Crystal & Symmetry & Functional & Result & expt. \\
\hline
WN2 & P6422 & DFT (r2SCAN) & refractive indices for light polarised (across c) 2.941; refractive indices for light polarised (along c) 3.115 & - \\
La3ScO6 & Cmc21, no. 36 & DFT (r2SCAN) & refractive indices for light polarised (along a) 2.023; refractive indices for light polarised (along b) 2.017; refractive indices for light polarised (along c) 2.038 & - \\
kappa-Ga2O3 & - & DFT (r2SCAN) & refractive indices for light polarised (along a) 1.985; refractive indices for light polarised (along b) 1.968; refractive indices for light polarised (along c) 1.959 & Ga2O3 (Pna21): refractive index = 1.98 (film, 273 nm, at 633 nm, spectroscopic ellipsometry) \\
LaMg2TaN4 & Pmn21 & DFT (r2SCAN) & refractive indices for light polarised (along a) 2.397; refractive indices for light polarised (along b) 2.259; refractive indices for light polarised (along c) 2.329 & - \\
SrLa2Te4 & I-42d & DFT (r2SCAN) & refractive indices for light polarised (across c) 3.055; refractive indices for light polarised (along c) 3.030 & - \\
minyulite (KAl2(PO4)2(OH)·4H2O) & - & r²SCAN and r²SCAN+rVV10 & refractive indices for light polarised (along a) 1.556; refractive indices for light polarised (along b) 1.563; refractive indices for light polarised (along c) 1.553 & refractive index = 1.531 (minyulite, at 589 nm, least principal value), refractive index = 1.538 (minyulite, at 589 nm, greatest principal value) \\
PdF4 & Fdd2, no. 43 & DFT (r2SCAN) & refractive indices for light polarised (along a) 2.101; refractive indices for light polarised (along b) 2.111; refractive indices for light polarised (along c) 1.801 & - \\
orthorhombic ZnGeN2 & Pna21, no. 33 & DFT (r2SCAN) & refractive indices for light polarised (along a) 2.345; refractive indices for light polarised (along b) 2.336; refractive indices for light polarised (along c) 2.368 & ZnGeN2 (Pna21): refractive index = 2.34 (film, at 632.8 nm, in the basal plane, TM guided mode, assumed to be n_y), refractive index = 2.46 (film, at 632.8 nm, along c, ellipsometry) \\